crystal; symmetry; case; observed; functional; remark; result
TaNbCo3Al3; P4mm; biaxially strained by +1% in the (001) plane; -; r2SCAN; doubtful: the average over energy may be far from the value at the Fermi level itself, and can even change the other way; average DOS within approximately ±0.2 eV of the Fermi level 0.812 states/eV per atom
MgLa2CoO6; R-3; +1.6% uniaxial strain along [0001]; -; r2SCAN; -; "average DOS within approximately ±0.2 eV of the Fermi level 0.567 states/eV per atom; near-E_F spin polarization -100 %; highest spin moment of any atom 0.748 μB"
Y2TeS; R3m; -; -; SCAN; -; "average DOS within approximately ±0.2 eV of the Fermi level 0.178 states/eV per atom; average Fermi velocity 3.285 10⁵ m/s"
Ni3Co; P63/mmc; +1.2% biaxial strain in the (0001) plane; unstrained Ni3Co (alloy, Fm-3m): ordered moment 1.9 μB (for Co, neutron diffuse scattering); PBEsol; -; "average DOS within approximately ±0.2 eV of the Fermi level 1.576 states/eV per atom; near-E_F spin polarization -79.69 %; highest spin moment of any atom 1.738 μB; energy relative to the unstrained structure 4.189 meV/atom; mean in-plane normal stress in the tension-positive convention 5.043 GPa"
AuSn2Bi; P2_1/m; -; -; r2SCAN; doubtful: it relaxed to a cell whose proportions differ from the given one's by over 8%; average DOS within approximately ±0.2 eV of the Fermi level 0.421 states/eV per atom
TaIrCo4; F-43m; (001) in-plane biaxial strain of +1.5%, no out-of-plane cell relaxation; -; HISS; -; "average DOS within approximately ±0.2 eV of the Fermi level 0.456 states/eV per atom; near-E_F spin polarization -29.38 %; highest spin moment of any atom 2.045 μB"
PbZnSSe; P2/m; -; -; r2SCAN; -; average DOS within approximately ±0.2 eV of the Fermi level 0.179 states/eV per atom
V4Mn; I4/m; -; -; HISS; -; average DOS within approximately ±0.2 eV of the Fermi level 0.678 states/eV per atom
Pd8TeS; P-4; -; -; HSE06; -; average DOS within approximately ±0.2 eV of the Fermi level 0.339 states/eV per atom
Ba2YZrO6; C2/m; -; -; OFR2; doubtful: the average over energy may be far from the value at the Fermi level itself, and can even change the other way; average DOS within approximately ±0.2 eV of the Fermi level 1.032 states/eV per atom
BaSrCaFeO6; F-43m; -; -; r2SCAN; -; "average DOS within approximately ±0.2 eV of the Fermi level 0.366 states/eV per atom; near-E_F spin polarization -99.90 %; highest spin moment of any atom 2.396 μB"
In3GaSb4; R-3m; -; -; PBEsol; -; average DOS within approximately ±0.2 eV of the Fermi level 0.597 states/eV per atom
Zr2IrNiGe4; Pm; -1.5% strain applied along the [001] axis; -; LDA; -; average DOS within approximately ±0.2 eV of the Fermi level 0.364 states/eV per atom
NiCoSn8; C222; constrained to the NiAuSn8 lattice; -; r2SCAN+rVV10; -; average DOS within approximately ±0.2 eV of the Fermi level 0.474 states/eV per atom
Ba2Ag4CuGe3; P-4m2; -; -; r2SCAN-L; doubtful; average DOS within approximately ±0.2 eV of the Fermi level 0.431 states/eV per atom
FeCoNi2; Pmm2; sheared by +0.75% between the [001] and [100] axes; -; vdW-DF-C09; -; "average DOS within approximately ±0.2 eV of the Fermi level 0.736 states/eV per atom; near-E_F spin polarization -52.88 %; highest spin moment of any atom 2.654 μB"
Co3Al2; P4/mmm; -; -; LDA (VWN); -; "average DOS within approximately ±0.2 eV of the Fermi level 0.701 states/eV per atom; near-E_F spin polarization -33.61 %; highest spin moment of any atom 1.771 μB"
IrPtNiGa; P4/nmm; -; -; r2SCAN; -; "average DOS within approximately ±0.2 eV of the Fermi level 0.688 states/eV per atom; near-E_F spin polarization -50.39 %; highest spin moment of any atom 0.960 μB"
Pd6SbTe2; I4mm; biaxially strained by +0.5% in the (001) plane; -; r2SCAN+rVV10; -; "average DOS within approximately ±0.2 eV of the Fermi level 0.486 states/eV per atom; energy relative to the unstrained structure 0.044 meV/atom; mean in-plane normal stress in the tension-positive convention 0.486 GPa"
RuTi2O6; P312; +0.75% biaxial strain in the (0001) plane; -; r2SCAN; -; "average DOS within approximately ±0.2 eV of the Fermi level 0.304 states/eV per atom; near-E_F spin polarization -99.90 %; highest spin moment of any atom 1.375 μB; energy relative to the unstrained structure 1.211 meV/atom; mean in-plane normal stress in the tension-positive convention 2.734 GPa"
Zr4Nb5; P-3m1; -; -; r2SCAN; -; average DOS within approximately ±0.2 eV of the Fermi level 1.206 states/eV per atom
Ta2VS2Se4; P3m1; -; -; mBEEF; doubtful: the cells may be in different spin or electronic states, so their differences needn't come from the stated change; "average DOS within approximately ±0.2 eV of the Fermi level 0.575 states/eV per atom; near-E_F spin polarization 11.12 %"
Hf2MoCd; P4/mmm; constrained to the Hf2MoIn lattice; -; LDA; -; "average DOS within approximately ±0.2 eV of the Fermi level 0.750 states/eV per atom; average Fermi velocity 3.879 10⁵ m/s"
Fe3N2; R-3c; parallel spin configuration; -; PBEsol+SOC; -; "average DOS within approximately ±0.2 eV of the Fermi level 1.020 states/eV per atom; highest spin moment of any atom 0.458 μB; maximum absolute local orbital moment 0.002 μB"